Q: What does r²SCAN give for K2ScTcO6 (No. 225)?
A: The volume per atom is 12.7 A^3/atom.

Task: estimate the r²SCAN result for Zn2TlSb2 (I4cm).
Answer: volume per atom 26.3 A^3/atom

Experimentally, RuSn2 (I4/mcm) has a volume of 19.37 Å³/atom (diffraction).
Task: estimate the GGA-PBE result for RuSn2 (No. 225).
Answer: volume per atom 21.9 A^3/atom

Q: What does r²SCAN give for CuSeCl7 (No. 1)?
A: The volume per atom is 28.5 A^3/atom.